DFT results

Hf2Au4Cd3 [P-3m1]
functional: PET-MAD-S 1.6 (machine-learned potential)
atomic volume: 19.1 Å3/atom

BaLa2Ir [R-3m], constrained to the BaLa2Co lattice
functional: PET-OMat-S (machine-learned potential)
bulk modulus B: 22 GPa

Al2Ga2BP5 [R3m], R3m order with 0% unlike pairs
functional: PET-OMAD-S (machine-learned potential)
atomic volume: 18.5 Å3/atom

Co2Ag3Al3 [P4/mmm]
functional: DFT-PBEsol
electronic DOS in a window of about ±0.2 eV centered on the Fermi energy: 0.486 states/eV per atom
spin polarization near the Fermi level: 5.95 %
largest local magnetic moment (spin contribution): 0.510 μ_B

BaZrTi2O7 [C2]
functional: rigid-ion Morse (force field)
bulk modulus B: 96 GPa

fergusonite LuNbO4
functional: DFT-PBEsol
lowest photon energy hν with α ≥ 10 μm⁻¹: 4.085 eV
optical reflectance for 589 nm light: 16.67 %
index of refraction n for 589 nm light: 2.380
absorption index k at 589 nm: 0.000
index of refraction n for 193 nm light: 2.535

weberite-type Gd3NbO7 [C222_1], external pressure of 5 GPa
functional: DFT-r2SCAN
magnetic moment per atom: 1.91 μB per atom

C6H18AlCl3N2 [Pnma]
functional: r²SCAN+D4
atomic volume: 10.0 Å3/atom
measured: volume = 10.38 Å³/atom (203 K, diffraction)

Sc6AsP4Bi [C2/m]
functional: DFT-PBEsol
atomic volume: 19.7 Å3/atom

Ba2GeSe2S2 [P2_1/m]
functional: DFT-HSE06
atomic volume: 29.9 Å3/atom

Cu4In2Al2S6TeSe [P1], at 1 GPa
functional: GLLB-SC
calculated smallest direct gap: 1.938 eV

L12 TiAl3 [Pm-3m], +0.75% biaxial strain in the (001) plane
functional: EAM (force field)
E_strain: 0.968 meV/atom
average in-plane stress (tensile positive): 1.219 GPa

Co4Pt5In [P4/mmm]
functional: DFT (LDA)
bulk modulus B: 248 GPa

PbSi3C2Ge2 [Cm], external pressure of 1.5 GPa
functional: DFT-PBEsol
atomic volume: 17.4 Å3/atom

Mg6SnO8 [Fm-3m]
functional: DFT-HSE06
calculated bandgap: 5.61 eV

Ti2VMo2 [R-3m], external pressure of 2 GPa
functional: DFT-HSE06
electronic DOS in a window of about ±0.2 eV centered on the Fermi energy: 0.928 states/eV per atom